Q: What does DFT (r2SCAN) give for chalcopyrite GaCuS₂ (space group No. 122) (uniaxial strain ∥ [110]: -3%)?
A: The volume per atom is 18.3 Å³ per atom.
In experiments on unstrained GaCuS2 (I-42d), the volume is 18.75 Å³/atom (diffraction).